Calculated properties

formula; space group; case; measured; theory; remark; result
Hf5Al2C3; R-3m; -; -; SevenNet-l3i5 (machine-learned potential); -; incompressibility 141 GPa
Cd2SSe; P3m1; P3m1 configuration, 38% heteroatomic pairs; -; DFT-PBEsol; -; atomic volume 26.5 Å³/atom
K2AgI3; P-3m1; -; -; MACE-MPA-0 (machine-learned potential); -; heat of formation -1.15 eV atom⁻¹
HfZrTi2Ir4Si4; Pm; +1.5% shear strain between [100] and [010]; -; DFT-PBE; -; "average nearest-neighbor distance ⟨dNN⟩ 2.523 angstrom; smallest first-neighbour distance of iridium 2.406 angstrom; d_max from Ir to its first coordination shell 2.522 angstrom"
Li2TaNbO6; R-3; under uniaxial strain of -0.75% in the [0001] direction; -; SevenNet-l3i5 (machine-learned potential); -; "energy relative to the unstrained structure 0.349 meV atom⁻¹; uniaxial stress σ (positive in tension) -1.347 GPa"
In6Se7; P21/m; -2.25% biaxial (100) strain at constant perpendicular cell length; -; DFT-PBEsol; -; "average nearest-neighbor distance ⟨dNN⟩ 2.705 angstrom; smallest first-neighbour distance of selenium 2.647 angstrom; d_max from Se to its first coordination shell 3.042 angstrom"
CaSrO4; I422; -; -; optB86b-vdW; -; lowest optical-branch frequency at the BZ center (negative for an imaginary mode) 169.6 cm⁻¹
Ti2Si2N4SO; Cm; -1.5% biaxial (001) strain at constant perpendicular cell length; -; MACE-MPA-0+D3(BJ) (machine-learned potential); -; "energy relative to the unstrained structure 5.482 meV atom⁻¹; average in-plane stress (tensile positive) -4.615 GPa"
CsAu; Pm-3m; under uniaxial strain of -0.75% in the [111] direction; -; DFT-PBEsol; -; me* 0.19 m_e
GaAl7As4Sb4; Cm; +1.5% equibiaxial strain in (100); -; DFT-PBEsol; -; "d_max from As to its first coordination shell 2.532 angstrom; relative change in the (100) interplanar spacing -0.696 %"
Au4CuIn2Sn; Pmm2; at 8 gigapascals; -; DFT-r2SCAN; -; "a-axis length 3.302 angstrom; b 4.301 angstrom; cell parameter along the c axis 10.41 angstrom; density 13.47 g cm⁻³; average nearest-neighbor distance ⟨dNN⟩ 2.717 angstrom; smallest first-neighbour distance of indium 2.598 angstrom"
Ba2TiZrO6; P4/mmm; under uniaxial strain of -1% in the [100] direction; -; DFT-r2SCAN; -; theoretical Eg (direct) 2.754 eV
alpha-CsCl; Pm-3m; -; band gap 8.2 eV; GW (G0W0 from PBE); -; theoretical Eg (direct) 7.494 eV
TaNb2P3; C2; -; -; DFT-PBE; doubtful: it includes the strain energy of another functional's geometry; total energy with respect to the Cc-ordered phase -0.273 meV atom⁻¹
Nb4CrCN4; R3m; -; -; optB86b-vdW; -; "density of states N(E) averaged over approximately EF ± 0.2 eV 0.435 states/eV per atom; near-EF spin polarization -11.36 %; maximum atom-resolved spin moment 2.336 μB"
Ti2PtNiSi4; Pm; +1% equibiaxial strain in (010); -; PW91; -; density of states N(E) averaged over approximately EF ± 0.2 eV 0.602 states/eV per atom
C15 TaCo2; -; under uniaxial strain of +1.2% in the [001] direction; -; EAM (force field); -; "energy relative to the unstrained structure 0.897 meV atom⁻¹; uniaxial stress σ (positive in tension) 1.847 GPa"
VTaO4; Cmc21; -; -; HSE03; -; magnetic moment 0.00 μ_B/atom
InAgO; P4/mmm; -; -; DFT (LDA); without LO-TO splitting; highest Γ-point phonon frequency 358 cm⁻¹
Mg2Mn3AlSe8; R-3m; -; -; revPBE; -; magnetic moment 0.85 μ_B/atom
hcp Ta; P63/mmc; -; -; DFT (LDA); -; "density of states N(E) averaged over approximately EF ± 0.2 eV 1.302 states/eV per atom; Fermi velocity averaged over the Fermi surface 4.820 10⁵ m/s"
AlBAs2; R3m; -; -; DFT-r2SCAN; without LO-TO splitting; highest Γ-point phonon frequency 638 cm⁻¹
Hf3GeO8; R-3; -; -; DFT-PBEsol; -; "density 9.622 g cm⁻³; average nearest-neighbor distance ⟨dNN⟩ 1.966 angstrom; a-axis length 7.001 angstrom; cell parameter along the c axis 8.979 angstrom; mean bond length between the Hf site and its 6 nearest neighbours 2.103 angstrom"
wurtzite GaAs; -; -; GaAs (cubic, F-43m): Debye temperature 344 K; DFT-PBEsol; -; elastic Debye temperature θD 331.7 K
delta′-NbN; P63/mmc; -1% equibiaxial strain in (11-20); unstrained NbN (P63/mmc): volume 10.55 Å³/atom (diffraction); DFT-PBE; -; atomic volume 10.6 Å³/atom
WMoO6; P21/m; under uniaxial strain of -2% in the [001] direction; -; rev-vdW-DF2; -; "a-axis length 3.845 angstrom; b 3.745 angstrom; cell parameter along the c axis 13.93 angstrom; density 6.227 g cm⁻³; average nearest-neighbor distance ⟨dNN⟩ 1.788 angstrom; smallest first-neighbour distance of molybdenum 1.684 angstrom"
CoPt2Ni2Si4; P3m1; under uniaxial strain of -1% in the [0001] direction; -; DFT-PBE; -; avg. transverse strain εT 0.177 %
Mg2STe; P-4m2; -; -; LDA+U; -; atomic volume 26.7 Å³/atom
Ni12PbSn3; P4/mmm; -; -; DFT-PBE; -; heat of formation -0.10 eV atom⁻¹
Ba2TiSnO6; Amm2; -; -; DFT-r2SCAN; -; theoretical energy band gap 2.72 eV
BiSbSTe2; Pm; +2.25% biaxial (001) strain at constant perpendicular cell length; -; CHGNet 0.3.0 (machine-learned potential); doubtful: it relaxed to a cell whose proportions differ from the given one's by over 8%; "energy relative to the unstrained structure 2.873 meV atom⁻¹; average in-plane stress (tensile positive) 0.489 GPa"
rutile MoO2; -; at 5 GPa, from an initial Pnnm structure; MoO2 (P42/mnm) at ambient pressure: volume 11.02 Å³/atom (diffraction); PET-OMat-S (machine-learned potential); -; atomic volume 11.7 Å³/atom